IrAl [P4/mmm, #123]
functional: r2SCAN
formation enthalpy: -1.06 eV atom⁻¹
measured: IrAl (Pm-3m): formation enthalpy -185.5 kJ/mol (powder, direct synthesis calorimetry)

Hf<sub>3</sub>TiP<sub>4</sub> [P3m1, #156], external pressure of 2.5 GPa
functional: PBEsol
remark: without LO-TO splitting
top zone-centre optical mode: 414 cm^-1

Sc<sub>2</sub>Ni<sub>3</sub>Rh<sub>3</sub>B<sub>4</sub> [Cmmm, #65]
functional: r2SCAN-L
formation enthalpy: -0.53 eV atom⁻¹

Sr6AgN (strontium silver nitride) [C2/m]
functional: r2SCAN+D3(BJ)
formation enthalpy: -0.27 eV atom⁻¹

HfZr<sub>2</sub>SnO<sub>8</sub> [P-42m, #111]
functional: PBEsol
lowest q = 0 optical phonon frequency ν<sub>opt</sub> (minus sign if imaginary): 115.7 cm^-1
⟨ε<sub>∞</sub>⟩: 5.409
directionally averaged long-wavelength refractive index: 2.326
Δn (n<sub>e</sub> − n<sub>o</sub>): -0.009

Zr3Ti3CoSe2 [P-62m]
functional: vdW-DF2
formation enthalpy: -0.60 eV atom⁻¹

Cs<sub>4</sub>BeBi<sub>2</sub> [R-3m, #166]
functional: PET-OMat-S+D3(BJ) (machine-learned potential)
formation enthalpy: -0.23 eV atom⁻¹

NbO [Pm-3m, #221], uniaxial [111] strain of -0.5%
functional: r2SCAN
ρ(300 K): 18.3 uOhm cm
measured: unstrained NbO (NaCl type, Pm-3m): resistivity 13 μΩ cm (300 K)

Bi<sub>2</sub>Se<sub>3</sub> [P2<sub>1</sub>/m, #11], (100) in-plane biaxial strain of -4.5%
functional: PBEsol
remark: doubtful
ε<sub>s</sub>: 43.5
measured: unstrained Bi2Se3 (R-3m): static permittivity 96 (in the basal plane, 298 K, from oscillator fit, free-carrier term separated, infrared reflectance)

KMgBi [P4/nmm, #129], external pressure of 8 GPa
functional: HSE06
calculated minimum direct band gap: 1.819 eV
measured: KMgBi (P4/nmm) at ambient pressure: band gap 0.02 eV (single crystal, 5.2 K, scanning tunnelling spectroscopy)

CrB-type ScSi, external pressure of 7.5 GPa
functional: LDA
average volume per atom: 16.2 A^3/atom

InSe [C2/m, #12], uniaxial [001] strain of -4.5%
functional: vdW-DF2
remark: doubtful: the k-points may have missed a band edge, or a crossing of bands
calculated E<sub>g</sub>: 0.62 eV
measured: unstrained InSe (layered): band gap 1.29 eV (indirect)

BaSrZn [F-43m]
functional: PET-MAD-S 1.6 (machine-learned potential)
formation enthalpy: -0.02 eV atom⁻¹

zinc-blende CdS, uniaxial [001] strain of +0.5%
functional: TASK
calculated E<sub>g</sub>: 2.60 eV
measured: unstrained CdS (cubic, F-43m): band gap 2.5 eV (direct)

Cd<sub>4</sub>SnS<sub>5</sub> [I4/mmm, #139], at the lattice parameters of Pb<sub>4</sub>SnS<sub>5</sub>
functional: HSE06
calculated E<sub>g</sub>: 0.00 eV

Rb<sub>3</sub>KI<sub>4</sub> [Cmmm, #65], (001) in-plane biaxial strain of -3%
functional: r2SCAN+D3(BJ)-ATM
average volume per atom: 46.2 A^3/atom

beta-SeO<sub>2</sub>, (001) in-plane biaxial strain of +0.8%
functional: optB88-vdW
average volume per atom: 14.4 A^3/atom
measured: unstrained SeO2 (P42/mbc): volume 14.75 Å³/atom (286 K, diffraction)

Mg<sub>2</sub>CdZnS<sub>4</sub> [P-42m, #111]
functional: PBE0-1/3
calculated E<sub>g</sub>: 4.72 eV

InAl<sub>2</sub>B<sub>2</sub>N<sub>5</sub> [Imm2, #44]
functional: r2SCAN
remark: without LO-TO splitting
top zone-centre optical mode: 947 cm^-1

CuGa3Sb2Te2 [P-4m2]
functional: rev-vdW-DF2
calculated E<sub>g</sub>: 0.00 eV

KSeO<sub>2</sub>F [P2<sub>1</sub>/m, #11], uniaxial [100] strain of +1.6%
functional: MACE-MPA-0 (machine-learned potential)
average volume per atom: 20.8 A^3/atom

akimotoite (MgSiO3) [R-3], +4.5% uniaxial strain along [0001], other dimensions held
functional: HSE06
calculated minimum direct band gap: 7.646 eV
measured: unstrained MgSiO3 (enstatite, Pbca): band gap 8.8 eV (300 K, normal-incidence specular reflectance)

HfMoSi2C4 [P3m1]
functional: TPSS
remark: doubtful: it includes the strain energy of another functional's geometry
formation enthalpy: 0.02 eV atom⁻¹

LiMgTeI [P3m1, #156]
functional: RPA@r2SCAN
formation enthalpy: -1.27 eV atom⁻¹

ScGe<sub>2</sub> [Cmcm, #63], (001) in-plane biaxial strain of +1%
functional: HSE06
remark: without LO-TO splitting
top zone-centre optical mode: 274 cm^-1

Mg<sub>2</sub>SbN [R-3m, #166], at the lattice parameters of Mg<sub>2</sub>BiN
functional: PBEsol
average DOS within approximately ±0.2 eV of the Fermi level: 0.138 states/eV per atom

In3Ga5Se5S3 [P3m1], at 4 GPa
functional: r2SCAN+D3(BJ)
ΔV/V: -9.210 %

SrCa<sub>2</sub>Sb<sub>2</sub> [P-3m1, #164]
functional: r2SCAN+SOC
calculated E<sub>g</sub>: 1.49 eV

Cd2Zn3O5 [Cm], +2.4% uniaxial strain along [100], other dimensions held
functional: PBEsol
strain energy: 4.643 meV/atom
applied uniaxial stress (σ > 0 for tension): 4.649 GPa

ZnNb<sub>2</sub>B<sub>6</sub> [P6/mmm, #191]
functional: r2SCAN
average DOS within approximately ±0.2 eV of the Fermi level: 0.184 states/eV per atom

AuInSn [Ima2]
functional: HSE06
lowest q = 0 optical phonon frequency ν<sub>opt</sub> (minus sign if imaginary): 15.85 cm^-1

BaNiBiO6 [P312], on the lattice of BaPtBiO6
functional: PBEsol
average DOS within approximately ±0.2 eV of the Fermi level: 0.915 states/eV per atom
spin polarization near the Fermi level: -81.84 %
largest on-site spin moment: 0.278 Bohr magnetons